First-principles data

formula; space group; case; functional; remark; result; observed
FeAuOS; R3m, No. 160; +2.4% biaxial strain in the (0001) plane, other dimensions held; r²SCAN; -; net magnetization 0.5 μB per atom; -
MgKAs; P63mc, No. 186; -; AM05; -; calculated smallest direct gap 0.463 eV; -
MoTa; Cmmm, No. 65; -; PBE; -; "lattice parameter along the a axis 3.238 Å; cell parameter along the b axis 4.660 Å; c lattice constant 4.480 Å; mass density 13.60 g cm⁻³; mean NN distance 2.764 Å; shortest Mo nearest-neighbour distance 2.764 Å"; -
ordered Ba0.5Sr0.5TiO3; Pm, No. 6; -; PW91; doubtful: it includes the strain energy of another functional's geometry; formation energy per atom -3.1 eV per atom; -
HfSSe; R3m, No. 160; -; r²SCAN+D3(BJ); -; "lattice parameter along the a axis 3.581 Å; c lattice constant 19.06 Å; mass density 6.815 g cm⁻³; mean NN distance 2.596 Å; shortest Hf nearest-neighbour distance 2.552 Å; largest Hf–ligand distance in the first coordination shell 2.684 Å"; -
AlYO3; I4/mcm, No. 140; -; PBEsol; doubtful; direction-averaged hole mass mh (harmonic mean) 0.969 m₀; -
cubic perovskite PbCsI3; -; -; PBE; -; formation energy per atom -1.1 eV per atom; PbCsI3 (Pnma): formation enthalpy -538.9 kJ/mol (solution calorimetry in DMSO)
NiTaSi; F-43m, No. 216; on the lattice of VNiSi; PBEsol; -; "density of states within about 0.2 eV of the Fermi energy 0.647 states/eV per atom; Fermi-surface average of vF 4.219 10⁵ m/s; largest local magnetic moment (spin contribution) 0.000 Bohr magnetons; free-carrier plasma energy averaged over all directions 5.149 eV; mean ρ0 × λ over crystal directions 8.490 10⁻¹⁶ Ω m²"; -